Calculated properties

GaPtNb6 (I4/mmm) was studied in HSE12s, where its theoretical band gap equals 0.00 eV.
CaSc4Ni5 (P4/mmm) was studied in DFT-LDA, where its theoretical band gap equals 0.00 eV.
Within vdW-DF3-opt1, the In3AuZr4 (110) surface (P4/mmm) (11.0 Å film) is found to have a theoretical band gap of 0.00 eV.
Within DFT-LDA, SbP3 (R3) is found to have a theoretical band gap of 0.79 eV.
Within HSE06 hybrid DFT, the (100) surface of LaRuCoB2 (I-4m2) (7.5 Å film) is found to have a theoretical band gap of 0.00 eV.
Within DFT (PBEsol), the RuTaLiSi (110) surface (F-43m) (19.1 Å film) is found to have a theoretical band gap of 0.00 eV.
the RhCsSe2 (11-20) surface (R3m) (5.8 Å film) was studied in SCAN, where its theoretical band gap equals 0.16 eV.
Within HSEsol, CaZnP (C2/m) is found to have a theoretical band gap of 1.08 eV.
Within DFT (PBEsol), AgLi3O4 (Pmmm) is found to have a theoretical band gap of 0.00 eV.
In the lab, bulk SrGeOSe2 (P212121) shows a band gap of 3.16 eV (UV-vis diffuse reflectance). Within HSE06 hybrid DFT, the SrGeOSe2 (100) surface (P212121) (9.3 Å film) is found to have a theoretical band gap of 2.84 eV.
In experiments on AgGaTe2 (I-42d), the band gap is 1.32 eV. silver gallium telluride (AgGaTe2) (P21/c) was studied in HISS, where its theoretical band gap equals 1.66 eV.
Within PBEsol+DMFT, L12 FeNi3 is found to have a theoretical band gap of 0.00 eV.